DFT results

GGA-PBE gives HfGeO4 (space group Pnc2) (remark: without LO-TO splitting) an ω_max(Γ) of 753 cm-1.

GGA-PBE gives Fe2ScIn3S8 (space group R-3m) (biaxial ε_∥ = +1.5%, (0001) plane) a mean density of states in a window of roughly ±0.4 eV centred on E_F of 0.390 states/eV per atom, a spin polarization near E_F of -97.98 %, a largest atomic spin magnetic moment of 3.287 μ_B, an E_strained − E_unstrained of 3.694 meV atom⁻¹ and a mean in-plane stress σ_∥ (positive = tensile) of 1.866 GPa.

GGA-PBE predicts that Ge2ZrHfO6 (space group P4/mmm) (remark: doubtful) has a directionally averaged hole effective mass (harmonic mean) of 1.657 m_e.

PET-OMAD-S (machine-learned potential) predicts that CuAl (space group P-6m2) has a lowest zone-center optical phonon frequency (negative if imaginary) of 166.7 cm-1.

vdW-DF2 gives Li3Cd (space group Fm-3m) (remark: without LO-TO splitting) an ω_max(Γ) of 359 cm-1.

HSEsol predicts that TiGe (space group F-43m) (fixed SnGe cell) has a theoretical band gap of 0.85 eV.

In the lab, CdTe (F-43m) shows a volume of 34.01 Å³/atom (diffraction). Stillinger-Weber (force field) gives cadmium telluride (CdTe) (space group P63mc) a cell volume per atom of 34.0 Å³/atom.

WC predicts that InAlSb2 (space group P3m1) ((0001) in-plane biaxial strain of -1.5%, no out-of-plane cell relaxation) (remark: doubtful) has an electron effective mass of 0.15 m_e.